Compound  Symmetry  Case  observed  Method  Remark  Highest zone-center phonon frequency [cm⁻¹]
monoclinic Co3NiRu2Ta2  #12  -  -  MACE-MPA-0 (machine-learned potential)  without LO-TO splitting  246
orthorhombic Zn2CdMgO4  #38  +2.4% isotropic strain within the (001) plane  -  PBE  without LO-TO splitting  538
trigonal Sn7Si5  #156  -  -  PET-OMat-S (machine-learned potential)  without LO-TO splitting  429
willemite-II trisilicon tetranitride  #220  -0.5% isotropic strain within the (001) plane  unstrained Si3N4 (P63/m): highest zone-centre phonon 1047 cm⁻¹ (Raman)  PBEsol  without LO-TO splitting  926
orthorhombic TiZrBa2O6  #38  -2% isotropic strain within the (100) plane  -  rigid-ion Morse (force field)  doubtful; without LO-TO splitting  1002
VFe2Al  Fm-3m  +2% biaxial strain in the (110) plane  -  r2SCAN  without LO-TO splitting  392
tetragonal CaTe3  #123  -  -  SevenNet-0 (machine-learned potential)  without LO-TO splitting  150
tetragonal aluminum orthotantalate  #119  -  -  PBE  without LO-TO splitting  710
tetragonal BeLiAs  #129  -  -  PBE  without LO-TO splitting  554
monoclinic CdMgCl4  #10  -  -  PET-OMat-S+D3(BJ) (machine-learned potential)  without LO-TO splitting  300
tetragonal AlIn2As2Sb  #119  -  -  PBE  without LO-TO splitting  316
hexagonal SnIn2Ti12Si  #187  -  -  MACE-MPA-0 (machine-learned potential)  without LO-TO splitting  238
tetragonal RuTaC2  #123  -  -  PET-OMat-S (machine-learned potential)  without LO-TO splitting  566
tetragonal ScSi2TaO8  #119  -0.75% isotropic strain within the (110) plane  -  PBEsol  without LO-TO splitting  1042
tantalum(IV) telluride  -  isolated sheet  -  PET-OMAD-S (machine-learned potential)  without LO-TO splitting  218
orthorhombic titanium monosilicide  #65  under uniaxial strain of -1.2% in the [001] direction  -  MACE-MPA-0 (machine-learned potential)  without LO-TO splitting  385
zinc blende ZnS  #216  -2% isotropic strain within the (111) plane  unstrained ZnS (F-43m): highest zone-centre phonon 277.5 cm⁻¹ (16 K, Raman scattering)  Stillinger-Weber (force field)  without LO-TO splitting  483
w-aluminium nitride  -  ε_biax = -2.4% in the (0001) plane, all other strains zero  AlN (F-43m): highest zone-centre phonon 646 cm⁻¹ (film, infrared spectroscopic ellipsometry)  MEAM (force field)  without LO-TO splitting  888
tetragonal Hg3CdTe4  #115  +4.5% [100]/[001] shear strain  -  PBEsol  without LO-TO splitting  146
Li6HgO4  P42/nmc  -  -  PBE  without LO-TO splitting  634
tetragonal MoWO6  #99  -1.5% isotropic strain within the (001) plane  -  PBE  without LO-TO splitting  1029
tetragonal strontium titanium trioxide  #99  lattice fixed to that of BaTiO3  unstrained SrTiO3 (cubic perovskite, Pm-3m): highest zone-centre phonon 546 cm⁻¹ (earlier experimental reports)  RPBE+U  without LO-TO splitting  632
orthorhombic MoW  #65  -1% isotropic strain within the (100) plane  -  PBE  without LO-TO splitting  260
hexagonal barium monosulfide  #194  under uniaxial strain of +1.6% in the [1-100] direction  unstrained BaS (Fm-3m): highest zone-centre phonon 150 cm⁻¹ (infrared reflection TO mode)  PBE+D3  without LO-TO splitting  229